Simulation summary

HgW2SeS3 (space group #10) by hybrid DFT (HSE06) -> computed E_g^dir 0.61 eV, computed band gap in the presence of spin-orbit coupling 0.37 eV
scandium hafnium lead nitride (Sc2HfPb2N2) (space group #164) by r²SCANh -> computed bandgap energy 0.0 eV
potassium metaphosphate (space group #198) by BEEF-vdW -> magnetization M 0.0 Bohr magnetons per atom
Ca2LaYGa2O8 (space group #26) by a hybrid's calculation of manganese's light (HSE06 ΔSCF on r²SCAN+U's structure, scaled to measurement) -> E_em(Mn²⁺) 2.09 eV
rubidium molybdenum oxide (RbMoO3) (space group #221) by r²SCAN+rVV10 -> enthalpy of formation -2.2 eV atom⁻¹
lanthanum copper telluride (La8CuTe7) (space group #225) by r²SCAN+rVV10 -> calculated density 6.47 g/cm³, formation energy with respect to competing phases 17 meV per atom, cohesive energy (E_coh) 5.08 eV atom⁻¹, DOS at the Fermi level 0.69 per eV per atom
potassium sodium aluminum oxide (KNa10Al11O22) (space group #8), (1 5 0) slab by DFT (r2SCAN) (remark: may be polar) -> specific surface energy 1.4 J/m²
Sr2Pt2Al (space group C2/c) by DFT (r2SCAN) -> mean surface energy of the equilibrium morphology 0.84 J/m², area fraction of the dominant facet family in the Wulff shape 25 %, flatness of the equilibrium crystal shape 1.04, degree of elongation of the equilibrium particle shape 1.1, sphericity of the equilibrium crystal shape 0.95, formation energy of a 5 nm nanoparticle -0.813 eV atom⁻¹
LiBeB5As (space group #64) by r²SCAN+rVV10 -> computed bandgap energy 2.5 eV
InMo3O6 (space group P-62m) by DFT (r2SCAN) -> calculated density 5.56 g/cm³, formation energy with respect to competing phases 130 meV per atom, cohesive energy (E_coh) 5.40 eV atom⁻¹, DOS at the Fermi level 0.35 per eV per atom
MgZr4Pt4Au2Pb4Sn (space group #82) by r²SCAN+rVV10 -> mean atomic volume 22 A^3/atom
2H-carborundum, vacancy on the C sublattice by r²SCAN, against HSE06's band edges -> E_C − E_D 1.27 eV, energy of the defect's acceptor level (E_VBM = 0) 2.66 eV, ionization energy of the deepest defect level, measured from the nearer band edge 1.50 eV